{"formula": "Zr₆CO₂", "sg": "P3̄1m", "xc": "GGA-PBEsol", "C33 [GPa]": 288.1, "C44 [GPa]": 59.76, "νH": 0.319, "isotropic aggregate VP [km s⁻¹]": 6.193, "aggregate shear-wave velocity VS [km s⁻¹]": 3.193, "ΘD (elastic) [K]": 424.2}
{"formula": "Cu₄Ni₂Ca", "sg": "I4/mmm", "xc": "GGA-PBEsol", "C33 [GPa]": 247.3, "C44 [GPa]": 50.22, "νH": 0.323, "isotropic aggregate VP [km s⁻¹]": 5.166, "aggregate shear-wave velocity VS [km s⁻¹]": 2.642, "ΘD (elastic) [K]": 374.1}
{"formula": "Al₅NiCo₂Ru₂", "sg": "R3̄m", "xc": "r2SCAN meta-GGA", "C33 [GPa]": 395.7, "C44 [GPa]": 125.8, "νH": 0.235, "isotropic aggregate VP [km s⁻¹]": 7.349, "aggregate shear-wave velocity VS [km s⁻¹]": 4.327, "ΘD (elastic) [K]": 620.9}
{"formula": "Ni₃Co₃W₂", "sg": "R32", "xc": "GGA-PBEsol", "C33 [GPa]": 405.8, "C44 [GPa]": 106.8, "νH": 0.372, "isotropic aggregate VP [km s⁻¹]": 5.480, "aggregate shear-wave velocity VS [km s⁻¹]": 2.470, "ΘD (elastic) [K]": 367.1}
{"formula": "Os₂TaMg", "sg": "P4/mmm", "xc": "r2SCAN meta-GGA", "C33 [GPa]": 278.6, "C44 [GPa]": 98.93, "νH": 0.285, "isotropic aggregate VP [km s⁻¹]": 4.721, "aggregate shear-wave velocity VS [km s⁻¹]": 2.587, "ΘD (elastic) [K]": 344.8}
{"formula": "AuIr₃Y₄", "sg": "P4/mmm", "xc": "HSE06 hybrid DFT", "C33 [GPa]": 203.5, "C44 [GPa]": 56.96, "νH": 0.337}
{"formula": "Mn₂MoSi", "sg": "C2/m", "xc": "HSEsol", "C33 [GPa]": 574.3, "C44 [GPa]": 172.3, "νH": 0.256, "isotropic aggregate VP [km s⁻¹]": 7.964, "aggregate shear-wave velocity VS [km s⁻¹]": 4.559, "ΘD (elastic) [K]": 668.8}
{"formula": "Ba2ZnIn", "sg": "I4/mmm", "xc": "GGA-PBEsol", "C33 [GPa]": 40.17, "C44 [GPa]": 21.85, "νH": 0.236, "isotropic aggregate VP [km s⁻¹]": 2.940, "aggregate shear-wave velocity VS [km s⁻¹]": 1.728, "ΘD (elastic) [K]": 175.4}
{"formula": "Zr2Ni2Sb", "sg": "P4/mbm", "xc": "GGA-PBEsol", "C33 [GPa]": 185.5, "C44 [GPa]": 67.66, "νH": 0.325, "isotropic aggregate VP [km s⁻¹]": 5.223, "aggregate shear-wave velocity VS [km s⁻¹]": 2.660, "ΘD (elastic) [K]": 346.8}
{"formula": "Co2ZnSi", "sg": "Cmmm", "xc": "GGA-PBEsol", "remark": "doubtful: it relaxed to a cell whose proportions differ from the given one's by over 8%", "C33 [GPa]": 222.7, "C44 [GPa]": 137.9, "νH": 0.306, "isotropic aggregate VP [km s⁻¹]": 6.362, "aggregate shear-wave velocity VS [km s⁻¹]": 3.365, "ΘD (elastic) [K]": 506.8}
{"formula": "Sc4SbAs3O12", "sg": "R3m", "xc": "GGA-PBEsol", "C33 [GPa]": 95.16, "C44 [GPa]": 22.29, "highest Γ-point phonon frequency of the simulation cell [cm⁻¹]": 739.5, "mixing energy relative to ScAsO₃ and ScSbO₃ in the R3m structure [meV atom⁻¹]": 2.295, "νH": 0.341, "isotropic aggregate VP [km s⁻¹]": 5.627}
{"formula": "CuAg₅", "sg": "P4/mmm", "xc": "GGA-PBEsol", "C33 [GPa]": 137.2, "C44 [GPa]": 49.84, "νH": 0.389, "isotropic aggregate VP [km s⁻¹]": 3.942, "aggregate shear-wave velocity VS [km s⁻¹]": 1.683, "ΘD (elastic) [K]": 225.8}
{"formula": "AlAuHf", "sg": "P6₃/mmc", "xc": "GGA-PBEsol", "C33 [GPa]": 140.6, "C44 [GPa]": 61.33, "νH": 0.335, "isotropic aggregate VP [km s⁻¹]": 4.099, "aggregate shear-wave velocity VS [km s⁻¹]": 2.040, "ΘD (elastic) [K]": 262.4}
{"formula": "PdAuAgIn", "sg": "I-4m2", "xc": "r2SCAN meta-GGA", "C33 [GPa]": 146.1, "C44 [GPa]": 51.04, "νH": 0.408}
{"formula": "IrLi₂Si₃", "sg": "P6₃/mmc", "measured": "Debye temperature 486 K (polycrystal, calorimetric, T^3 term of normal-state heat capacity below 7 K)", "xc": "GGA-PBEsol", "C33 [GPa]": 306.1, "C44 [GPa]": 67.91, "νH": 0.251, "isotropic aggregate VP [km s⁻¹]": 6.164, "aggregate shear-wave velocity VS [km s⁻¹]": 3.554, "ΘD (elastic) [K]": 487.0}
{"formula": "SnGe₃Se₃Te", "sg": "R3m", "xc": "GGA-PBEsol", "C33 [GPa]": 56.16, "C44 [GPa]": 35.36, "νH": 0.238, "isotropic aggregate VP [km s⁻¹]": 3.761, "aggregate shear-wave velocity VS [km s⁻¹]": 2.207, "ΘD (elastic) [K]": 252.3}
{"formula": "Ni₂PtRu", "sg": "P4/mmm", "xc": "GGA-PBEsol", "C33 [GPa]": 353.1, "C44 [GPa]": 160.6, "νH": 0.302, "isotropic aggregate VP [km s⁻¹]": 5.630, "aggregate shear-wave velocity VS [km s⁻¹]": 2.996, "ΘD (elastic) [K]": 431.3}
{"formula": "V4AuC3", "sg": "P63/mmc", "xc": "GGA-PBEsol", "C33 [GPa]": 431.5, "C44 [GPa]": 95.03, "νH": 0.287}
{"formula": "In₃Pt₂Ca₃", "sg": "P6̄2m", "xc": "GGA-PBEsol", "C33 [GPa]": 52.42, "C44 [GPa]": 35.42, "νH": 0.312, "isotropic aggregate VP [km s⁻¹]": 3.379, "aggregate shear-wave velocity VS [km s⁻¹]": 1.765, "ΘD (elastic) [K]": 204.4}
{"formula": "Sc₂As", "sg": "P4/nmm", "xc": "GGA-PBEsol", "C33 [GPa]": 218.5, "C44 [GPa]": 58.63, "νH": 0.227, "isotropic aggregate VP [km s⁻¹]": 6.036, "aggregate shear-wave velocity VS [km s⁻¹]": 3.588, "ΘD (elastic) [K]": 441.6}
{"formula": "Pt₂NbMg", "sg": "P4/mmm", "xc": "GGA-PBEsol", "C33 [GPa]": 245.9, "C44 [GPa]": 118.9, "νH": 0.268, "isotropic aggregate VP [km s⁻¹]": 4.760, "aggregate shear-wave velocity VS [km s⁻¹]": 2.678, "ΘD (elastic) [K]": 354.9}
{"formula": "WRu3Si2", "sg": "P4/mmm", "xc": "HISS", "C33 [GPa]": 560.9, "C44 [GPa]": 111.5, "νH": 0.307}
{"formula": "CdLiCsTe₂", "sg": "I4̄m2", "xc": "GGA-PBEsol", "C33 [GPa]": 29.57, "C44 [GPa]": 11.57, "νH": 0.246, "isotropic aggregate VP [km s⁻¹]": 2.672, "aggregate shear-wave velocity VS [km s⁻¹]": 1.550, "ΘD (elastic) [K]": 160.4}
{"formula": "InZnSc", "sg": "P6₃mc", "xc": "GGA-PBEsol", "C33 [GPa]": 121.1, "C44 [GPa]": 63.53, "νH": 0.219, "isotropic aggregate VP [km s⁻¹]": 4.901, "aggregate shear-wave velocity VS [km s⁻¹]": 2.940, "ΘD (elastic) [K]": 359.8}